First-principles data

Ti2RuAl in P4/mmm
functional: r²SCAN
remark: without LO-TO splitting
highest optical phonon frequency at Γ: 329 cm-1

wurtzite MgS
functional: PET-OMAD-S (machine-learned potential)
remark: without LO-TO splitting
highest optical phonon frequency at Γ: 335 cm-1
measured: MgS (Fm-3m): highest zone-centre phonon 240 cm⁻¹ (infrared spectroscopy)

Zr2RuC in P63/mmc
functional: GGA-PBEsol
remark: without LO-TO splitting
highest optical phonon frequency at Γ: 533 cm-1

TiHfC2 in P4/mmm
functional: PET-OMAD-S (machine-learned potential)
remark: without LO-TO splitting
highest optical phonon frequency at Γ: 646 cm-1

antifluorite Li2Te in Fm-3m, at 3 GPa
functional: GGA-PBEsol
remark: without LO-TO splitting
highest optical phonon frequency at Γ: 347 cm-1

NbMo in Pm-3m
functional: optB88-vdW
remark: without LO-TO splitting
highest optical phonon frequency at Γ: 247 cm-1

Y2ScAlN4 in R-3m
functional: PET-OMat-S (machine-learned potential)
remark: without LO-TO splitting
highest optical phonon frequency at Γ: 624 cm-1

A15 V3Sn in Pm-3n
functional: GGA-PBEsol
remark: without LO-TO splitting
highest optical phonon frequency at Γ: 264 cm-1

β-Sn, -0.8% biaxial strain in the (001) plane
functional: PET-OMAD-S (machine-learned potential)
remark: without LO-TO splitting
highest optical phonon frequency at Γ: 136 cm-1
measured: Sn (β-Sn, I41/amd): highest zone-centre phonon 126.6 cm⁻¹ (Γ5 mode, zero-pressure value of fit to pressure data, Raman spectroscopy)

PbZn2S2Se in I-4m2
functional: PET-OMat-S (machine-learned potential)
remark: without LO-TO splitting
highest optical phonon frequency at Γ: 276 cm-1

L12 ZrIr3
functional: revPBE
remark: without LO-TO splitting
highest optical phonon frequency at Γ: 202 cm-1

HfNiSi in F-43m
functional: GGA-PBEsol
remark: without LO-TO splitting
highest optical phonon frequency at Γ: 311 cm-1

MoPt2-type VPt2
functional: PET-OMAD-S (machine-learned potential)
remark: without LO-TO splitting
highest optical phonon frequency at Γ: 238 cm-1

LuNi2 Laves phase in Fd-3m
functional: GGA-PBEsol
remark: without LO-TO splitting
highest optical phonon frequency at Γ: 294 cm-1

cubic Ag2O, at 6 GPa
functional: GGA-PBEsol
remark: without LO-TO splitting
highest optical phonon frequency at Γ: 623 cm-1
measured: Ag2O (Pn-3m) at ambient pressure: highest zone-centre phonon 540 cm⁻¹ (powder, 300 K, far-infrared absorption)

B2 MgAg
functional: GGA-PBEsol
remark: without LO-TO splitting
highest optical phonon frequency at Γ: 209 cm-1

Cs2PdC2 in P-3m1
functional: GGA-PBEsol
remark: without LO-TO splitting
highest optical phonon frequency at Γ: 1824 cm-1
measured: highest zone-centre phonon 1841 cm⁻¹ (powder, Raman)

dhcp Ag
functional: PET-OMAD-S (machine-learned potential)
remark: without LO-TO splitting
highest optical phonon frequency at Γ: 176 cm-1

NaLi2As in Fm-3m
functional: r²SCAN
remark: without LO-TO splitting
highest optical phonon frequency at Γ: 333 cm-1

WC-type HfS in P-6m2
functional: PET-OMAD-S (machine-learned potential)
remark: without LO-TO splitting
highest optical phonon frequency at Γ: 323 cm-1

Be in P63/mmc
functional: GGA-PBEsol
remark: without LO-TO splitting
highest optical phonon frequency at Γ: 694 cm-1

In3PSb2 in Imm2
functional: DFT-LDA
remark: without LO-TO splitting
highest optical phonon frequency at Γ: 310 cm-1

Ti2HfC3 in I4/mmm
functional: DFT-LDA
remark: without LO-TO splitting
highest optical phonon frequency at Γ: 691 cm-1

HfWN2 in P-6m2
functional: r²SCAN
remark: without LO-TO splitting
highest optical phonon frequency at Γ: 611 cm-1